PET-MAD-S 1.6 (machine-learned potential) run on Cl2 Po1 [P4/mmm, tetragonal], started as P4/mmm finished: volume = 28.0 Å³ per atom [measured: Cl2 Po1 (Pmmm): volume 23.77 Å³/atom (diffraction)]
DFT-PBEsol run on In1 Mo3 O9 [P6mm, hexagonal] finished: volume = 14.1 Å³ per atom